Compound  Symmetry  Case  Theory  Remark  Result  experimental value
orthorhombic AlGaSe₃  Pmm2  -  r2SCAN  -  E_form -0.8 eV atom⁻¹  -
rhombohedral CdSnSTe  R3m  -  r2SCAN  doubtful: it includes the strain energy of another functional's geometry  ΔE vs. P21/m order -0.264 meV/atom  -
tetragonal CaSnO₃  P4/mbm  -  PBEsol  -  median of the optical transition energies 8.004 eV  -
hexagonal CsRbNiC₂  P6̄m2  -  PBEsol  doubtful  direction-averaged hole mass mh (harmonic mean) 0.380 m_0  -
BaF2  P4/nmm  -1% uniaxial strain along [110]  PET-OMat-S (machine-learned potential)  -  V/N 19 Å³/atom  unstrained BaF2 (Fm-3m): volume = 19.86 Å³/atom (diffraction)
Mg3Sn4GeO8  Pm  at 3 GPa  r2SCAN+rVV10  -  V/N 15 Å³/atom  -
tetragonal Ti₂Fe₂Rh₂SiAl  P4̄m2  in the unit cell of Ti₂Fe₂Rh₂GaAl  PET-OMat-S (machine-learned potential)  -  B0 192 GPa  -
tetragonal BaPbRhGe₂  I4mm  -  SevenNet-l3i5 (machine-learned potential)  -  lowest q = 0 optical phonon frequency ν_opt (minus sign if imaginary) 43.15 1/cm  -